1. ZrTaN2 in P-6m2: r²SCAN C$_{13}$ 160.6 GPa, C$_{33}$ 592.5 GPa, C$_{44}$ 140.8 GPa, direction-averaged ω$_p$ 4.414 eV, unscreened plasma energy in the basal plane 3.588 eV, free-carrier plasma energy in the c direction 5.719 eV
2. MgZn2S2Te in P3m1: GGA-PBEsol C$_{13}$ 36.61 GPa, C$_{33}$ 103.2 GPa, C$_{44}$ 20.20 GPa, ν$_{VRH}$ 0.321, isotropic aggregate V$_P$ 4.696 km/s, speed of sound (shear waves, polycrystal) 2.409 km/s
3. NbMoSi in No. 156: r²SCAN C$_{13}$ 167.5 GPa, C$_{33}$ 262.0 GPa, C$_{44}$ 78.49 GPa, direction-averaged ω$_p$ 6.077 eV, unscreened plasma energy in the basal plane 6.190 eV, free-carrier plasma energy in the c direction 5.845 eV
4. AlGaP$_2$ in No. 115, (001) in-plane biaxial strain of -1%: GGA-PBEsol C$_{13}$ 66.17 GPa, C$_{33}$ 140.2 GPa, C$_{44}$ 62.68 GPa, ΔE vs. the undeformed cell 1.919 meV per atom, ν$_{VRH}$ 0.269, isotropic aggregate V$_P$ 6.889 km/s
5. WSiC$_2$ in No. 115: GGA-PBEsol C$_{13}$ 177.8 GPa, C$_{33}$ 359.5 GPa, C$_{44}$ 71.05 GPa, direction-averaged ω$_p$ 5.747 eV, unscreened plasma energy in the basal plane 5.964 eV, free-carrier plasma energy in the c direction 5.288 eV
6. Al$_2$NP in No. 166: GGA-PBE C$_{13}$ 87.86 GPa, C$_{33}$ 312.9 GPa, C$_{44}$ 73.24 GPa, ν$_{VRH}$ 0.357, isotropic aggregate V$_P$ 7.655 km/s, speed of sound (shear waves, polycrystal) 3.611 km/s
7. CuAl in No. 194: GGA-PBEsol C$_{13}$ 79.87 GPa, C$_{33}$ 255.5 GPa, C$_{44}$ 50.96 GPa, direction-averaged ω$_p$ 6.247 eV, unscreened plasma energy in the basal plane 6.149 eV, free-carrier plasma energy in the c direction 6.440 eV
8. zinc silicon nitride in No. 160: PBE+D3(BJ) C$_{13}$ 90.76 GPa, C$_{33}$ 366.1 GPa, C$_{44}$ 73.95 GPa, ν$_{VRH}$ 0.282, isotropic aggregate V$_P$ 7.910 km/s, speed of sound (shear waves, polycrystal) 4.360 km/s
9. Ru$_2$NbTi in No. 123: GGA-PBEsol C$_{13}$ 203.4 GPa, C$_{33}$ 333.8 GPa, C$_{44}$ 91.51 GPa, ν$_{VRH}$ 0.342, isotropic aggregate V$_P$ 6.125 km/s, speed of sound (shear waves, polycrystal) 3.002 km/s
10. w-boron nitride, 5 GPa: GGA-PBEsol C$_{13}$ 69.72 GPa, C$_{33}$ 1087 GPa, C$_{44}$ 338.4 GPa, ν$_{VRH}$ 0.129, isotropic aggregate V$_P$ 16.22 km/s, speed of sound (shear waves, polycrystal) 10.59 km/s; vs experiment: BN (cubic, F-43m) at ambient pressure: Poisson's ratio 0.12 (polycrystal, 298 K); BN (wurtzite, P63mc) at ambient pressure: longitudinal speed of sound 16000 m/s, or 16 km/s (orientational average, inelastic X-ray scattering), transverse speed of sound 11450 m/s (orientational average, inelastic X-ray scattering)
11. VMoC in No. 156: GGA-PBEsol C$_{13}$ 150.4 GPa, C$_{33}$ 478.3 GPa, C$_{44}$ 123.8 GPa, direction-averaged ω$_p$ 5.152 eV, unscreened plasma energy in the basal plane 4.881 eV, free-carrier plasma energy in the c direction 5.654 eV
12. hexagonal close-packed osmium: GGA-PBEsol C$_{13}$ 236.5 GPa, C$_{33}$ 891.8 GPa, C$_{44}$ 276.6 GPa, ν$_{VRH}$ 0.232, isotropic aggregate V$_P$ 5.978 km/s, speed of sound (shear waves, polycrystal) 3.529 km/s; vs experiment: C13 217.8 GPa (single crystal, 300 K), C33 819.9 GPa (single crystal, 300 K), C44 259.2 GPa (single crystal, 300 K), Poisson's ratio 0.253 (A3 (hcp)), longitudinal speed of sound 5750 m/s (polycrystal, 293 K), transverse speed of sound 3340 m/s, or 3.34 km/s (hcp)
13. CdPb$_3$Se$_4$ in No. 166: GGA-PBEsol C$_{13}$ 45.78 GPa, C$_{33}$ 80.57 GPa, C$_{44}$ 32.30 GPa, ν$_{VRH}$ 0.317, isotropic aggregate V$_P$ 3.329 km/s, speed of sound (shear waves, polycrystal) 1.723 km/s
14. WZrC$_2$ in No. 187: GGA-PBEsol C$_{13}$ 165.8 GPa, C$_{33}$ 623.0 GPa, C$_{44}$ 118.8 GPa, direction-averaged ω$_p$ 3.476 eV, unscreened plasma energy in the basal plane 2.871 eV, free-carrier plasma energy in the c direction 4.446 eV
15. wurtzite AlP in P63mc: GGA-PBEsol C$_{13}$ 45.76 GPa, C$_{33}$ 172.3 GPa, C$_{44}$ 36.15 GPa, ν$_{VRH}$ 0.282, empirically estimated Vickers hardness 6.691 GPa, isotropic aggregate V$_P$ 7.872 km/s; vs experiment: AlP (zincblende, F-43m): Knoop hardness 500 kgf/mm², or 4.9 GPa
16. VMoC$_2$ in No. 166: GGA-PBEsol C$_{13}$ 233.8 GPa, C$_{33}$ 555.3 GPa, C$_{44}$ 239.5 GPa, direction-averaged ω$_p$ 6.784 eV, unscreened plasma energy in the basal plane 6.804 eV, free-carrier plasma energy in the c direction 6.743 eV
17. WTiN in No. 156: GGA-PBEsol C$_{13}$ 190.2 GPa, C$_{33}$ 470.2 GPa, C$_{44}$ 128.3 GPa, direction-averaged ω$_p$ 5.439 eV, unscreened plasma energy in the basal plane 5.297 eV, free-carrier plasma energy in the c direction 5.713 eV
18. BeCdSSe in No. 160: GGA-PBEsol C$_{13}$ 44.63 GPa, C$_{33}$ 143.6 GPa, C$_{44}$ 24.04 GPa, ν$_{VRH}$ 0.318, isotropic aggregate V$_P$ 4.685 km/s, speed of sound (shear waves, polycrystal) 2.420 km/s
19. TaMo2 in I4/mmm: GGA-PBE C$_{13}$ 153.4 GPa, C$_{33}$ 402.9 GPa, C$_{44}$ 98.68 GPa, ν$_{VRH}$ 0.301, isotropic aggregate V$_P$ 5.556 km/s, speed of sound (shear waves, polycrystal) 2.964 km/s
20. AgPt in No. 123: r²SCAN C$_{13}$ 139.7 GPa, C$_{33}$ 208.3 GPa, C$_{44}$ 52.61 GPa, direction-averaged ω$_p$ 7.002 eV, unscreened plasma energy in the basal plane 7.843 eV, free-carrier plasma energy in the c direction 4.905 eV
21. NiAs-type nickel antimonide: GGA-PBEsol C$_{13}$ 90.66 GPa, C$_{33}$ 203.3 GPa, C$_{44}$ 69.79 GPa, direction-averaged ω$_p$ 6.356 eV, unscreened plasma energy in the basal plane 6.540 eV, free-carrier plasma energy in the c direction 5.970 eV
22. Ga$_2$La in No. 191: GGA-PBEsol C$_{13}$ 40.13 GPa, C$_{33}$ 105.7 GPa, C$_{44}$ 60.19 GPa, ν$_{VRH}$ 0.195, isotropic aggregate V$_P$ 4.728 km/s, speed of sound (shear waves, polycrystal) 2.910 km/s
23. MoP in P-6m2: GGA-PBEsol C$_{13}$ 166.7 GPa, C$_{33}$ 518.2 GPa, C$_{44}$ 183.6 GPa, ν$_{VRH}$ 0.246, isotropic aggregate V$_P$ 7.620 km/s, speed of sound (shear waves, polycrystal) 4.425 km/s
24. anatase titanium dioxide in No. 141, 7.5 GPa: GGA-PBEsol C$_{13}$ 165.8 GPa, C$_{33}$ 199.7 GPa, C$_{44}$ 41.54 GPa, ν$_{VRH}$ 0.371, isotropic aggregate V$_P$ 8.476 km/s, speed of sound (shear waves, polycrystal) 3.842 km/s; vs experiment: TiO2 (rutile, P42/mnm) at ambient pressure: Poisson's ratio 0.27, longitudinal speed of sound 9.27 km/s (polycrystal), transverse speed of sound 5.04 km/s (isotropic polycrystalline average)
25. ZrWC in P3m1: r²SCAN C$_{13}$ 132.9 GPa, C$_{33}$ 450.8 GPa, C$_{44}$ 96.90 GPa, ν$_{VRH}$ 0.302, isotropic aggregate V$_P$ 5.810 km/s, speed of sound (shear waves, polycrystal) 3.092 km/s
26. Ag$_2$RhIr in No. 156: r²SCAN C$_{13}$ 105.3 GPa, C$_{33}$ 265.2 GPa, C$_{44}$ 39.17 GPa, direction-averaged ω$_p$ 5.827 eV, unscreened plasma energy in the basal plane 6.265 eV, free-carrier plasma energy in the c direction 4.834 eV
27. VZrC$_2$ in No. 123: GGA-PBEsol C$_{13}$ 108.6 GPa, C$_{33}$ 575.7 GPa, C$_{44}$ 162.2 GPa, ν$_{VRH}$ 0.215, isotropic aggregate V$_P$ 8.862 km/s, speed of sound (shear waves, polycrystal) 5.337 km/s
28. Sn$_2$CuPd in No. 164: r²SCAN C$_{13}$ 76.29 GPa, C$_{33}$ 164.4 GPa, C$_{44}$ 61.58 GPa, direction-averaged ω$_p$ 7.404 eV, unscreened plasma energy in the basal plane 7.883 eV, free-carrier plasma energy in the c direction 6.338 eV
29. TiTaRu2 in P4/mmm: GGA-PBEsol C$_{13}$ 227.7 GPa, C$_{33}$ 316.0 GPa, C$_{44}$ 94.40 GPa, ν$_{VRH}$ 0.358, isotropic aggregate V$_P$ 5.433 km/s, speed of sound (shear waves, polycrystal) 2.554 km/s
30. WCo2Al in P4/mmm: GGA-PBEsol C$_{13}$ 172.2 GPa, C$_{33}$ 365.6 GPa, C$_{44}$ 184.3 GPa, direction-averaged ω$_p$ 4.731 eV, unscreened plasma energy in the basal plane 4.835 eV, free-carrier plasma energy in the c direction 4.516 eV
31. D022 VAl3 in I4/mmm: GGA-PBEsol C$_{13}$ 49.02 GPa, C$_{33}$ 277.1 GPa, C$_{44}$ 107.6 GPa, ν$_{VRH}$ 0.176, isotropic aggregate V$_P$ 8.392 km/s, speed of sound (shear waves, polycrystal) 5.261 km/s
32. TaNb2 in I4/mmm, on the lattice of TaMo2: r²SCAN C$_{13}$ 202.6 GPa, C$_{33}$ 371.0 GPa, C$_{44}$ 42.44 GPa, direction-averaged ω$_p$ 9.001 eV, unscreened plasma energy in the basal plane 9.326 eV, free-carrier plasma energy in the c direction 8.311 eV